Task: estimate the HSE result for tantalum germanide (Ta₃Ge₂) in P4/mbm (remark: doubtful: it includes the strain energy of another functional's geometry).
Answer: formation energy -0.40 eV/atom

Q: What does GGA-PBEsol give for C₃MoNTi₃ in R3m?
A: The bulk modulus is 299 GPa.

Q: What does r²SCAN give for the point defect Bi(Mg) in zinc blende MgTe (site fraction 1/16)?
A: The substitution energy is 3.65 eV.

Task: estimate the r²SCAN result for the (110) surface of ScZrZn₂ intermetallic in P4/mmm (film 9.2 angstroms in thickness).
Answer: work function 3.90 eV

Q: What does DFT-LDA give for Ba2IrO6 in P63mc?
A: The density of states within about 0.4 eV of the Fermi level is 0.597 states/eV per atom.

Task: estimate the HSE result for the (100) surface of ordered In₀.₄Ga₀.₆As₀.₄Sb₀.₆ in Imm2 (film 4.3 angstroms in thickness).
Answer: theoretical band gap 1.20 eV

Task: estimate the HSE12s+SOC result for a (001) film of lutetium zirconium oxide (Lu₂ZrO₅) (thickness: approx. 11 Å, indexing: ordered cell, substitution: Sc for outermost Lu).
Answer: ionization energy 6.45 eV

Q: What does HSE give for the (11-20) surface of cesium yttrium manganese bromide (CsYMnBr₆) in P312 (film 10.5 angstroms in thickness)?
A: The electron affinity is 2.49 eV.

Task: estimate the GGA-PBEsol result for V2OH2F2 in C2/c (remark: doubtful: two programs disagree under PBEsol).
Answer: hole mass (harmonic mean over directions) 4.618 m_e

Q: What does r²SCAN give for a vanadium atom occupying a Sn lattice site in tin platinum oxide (SnPtO₄) in P2/m (site fraction 1/4)?
A: The substitution energy is -2.37 eV.

Q: What does r²SCAN give for the (001) surface of lead oxide (Pb₂O₃) in Pnma (film 8.8 angstroms in thickness)?
A: The theoretical band gap is 1.07 eV.

Q: What does HSE12 give for La₅O₁₂PbSi in C2?
A: The volume is 15.2 Å³/atom.

Q: What does HSEsol give for the (110) surface of ZrTiO4 in I41md (4.7 Å film)?
A: The theoretical band gap is 5.44 eV.
Experimentally, bulk ZrTiO4 (alloy, Pbcn) has a band gap of 3.65 eV (diffuse reflectance at room temperature).

Q: What does GGA-PBEsol give for the (10-10) surface of iron aluminum silicide (FeAl₆Si₂) in P-62m (film 5.8 angstroms in thickness)?
A: The surface energy is 1.11 J/m2.

Task: estimate the MACE-MPA-0 (machine-learned potential) result for ordered Hf₂.₅Zr₀.₅O in C2.
Answer: shear modulus (Hill average) 69.87 GPa, Young's modulus (Hill average) 185.2 GPa, highest zone-centre vibration of the computed cell 388.8 cm⁻¹, energy of mixing from Zr3O and Hf3O in the P6322 structure -0.091 meV/atom, Poisson's ratio (Hill average) 0.325 and longitudinal speed of sound in a polycrystal 4.713 km/s

Q: What does MS-PBEl give for the (11-20) surface of tungsten aluminum nitride (WAlN₂) in P3m1 (film 7.5 angstroms in thickness)?
A: The work function is 3.52 eV.

Q: What does r²SCAN give for the point defect v(Pd)⁰ (site 1 of 2) in MgPd₃Au₁₂ intermetallic in P4/mmm (32-site supercell)?
A: The density of states within about 0.4 eV of the Fermi level is 0.299 states/eV per atom.

Q: What does HSE give for InGa4Al in C2/m?
A: The theoretical band gap is 0.00 eV.

Task: estimate the OFR2 result for platinum silver telluride (Pt₂AgTe₃) in P-3m1.
Answer: density of states within about 0.4 eV of the Fermi level 0.338 states/eV per atom

Q: What does r²SCAN give for Ga14Se7Bi2Te12 in P1 (close pair)?
A: The lattice constant a is 10.33 Å, the lattice constant b is 11.06 Å, the lattice constant c is 11.06 Å and the shortest distance between the two Bi atoms is 3.187 Å.

Q: What does r²SCAN+rVV10 give for bismuth telluride (BiTe₂) in C2/m?
A: The hole mass (harmonic mean over directions) is 0.150 m_e.

Task: estimate the HISS+SOC result for a (110) film of NSZr₄ (~8 Å slab cut parallel to {100} of the tetragonal parent structure, with O occupying the outermost S sites).
Answer: theoretical band gap 0.00 eV

Q: What does r²SCAN give for cerium gallium oxide (CeGaO₃) in R-3c?
A: The theoretical band gap is 0.80 eV.

Task: estimate the HSE result for chalcopyrite CuGaS2 in I-42d.
Answer: theoretical widest gap near the Fermi level 2.183 eV and theoretical gap between filled and empty levels 2.183 eV
Experimentally, it has a band gap of 2.5 eV (10 K, free-exciton photoluminescence).

Task: estimate the GGA-PBEsol result for a (001) film of neodymium telluride (NdTe) (slab thickness of about 10 Å).
Answer: spin polarisation near the Fermi level 90.89 % and largest spin moment on one atom 3.511 μB

Q: What does HSE give for a (101) film of palladium silicide (Pd₄Si) (thickness of about 9 Å, with substitution of the outermost Pd by Ag)?
A: The density of states within about 0.2 eV of the Fermi level is 0.262 states/eV per atom.

Q: What does HSE give for the point defect v(Ag)⁰ (site 1 of 2) in lithium silver iodide (LiAg₃I₄) in I-42m (32-atom supercell, elemental reference states) (remark: doubtful: it includes the strain energy of another functional's geometry)?
A: The formation energy is 1.72 eV.

Task: estimate the optB88-vdW result for the point defect v(La)⁰ in lanthanum palladium ruthenium germanide (La₂Pd₃RuGe₄) in P-4m2 (30-site supercell).
Answer: density of states within about 0.4 eV of the Fermi level 0.494 states/eV per atom

Task: estimate the GGA-PBEsol result for the point defect v(Al)⁰ (site 1 of 5) in Al₅As₅In₂P₂ in Cm (42-atom supercell, elemental reference states).
Answer: formation energy 3.95 eV

Task: estimate the LDA (VWN) result for the (110) surface of RuCuGa₂ intermetallic in P4/mmm (film 4.4 angstroms in thickness) (remark: doubtful: it includes the strain energy of another functional's geometry).
Answer: surface energy 1.58 J/m2

Task: estimate the GGA-PBEsol result for the (110) surface of VRu₂Zn intermetallic in Fm-3m (film 4.2 angstroms in thickness).
Answer: density of states within about 0.2 eV of the Fermi level 1.249 states/eV per atom

Q: What does DFT-LDA give for the (100) surface of LaPdCuSn₂ intermetallic in P2₁/m (film 9.1 angstroms in thickness)?
A: The work function is 4.30 eV.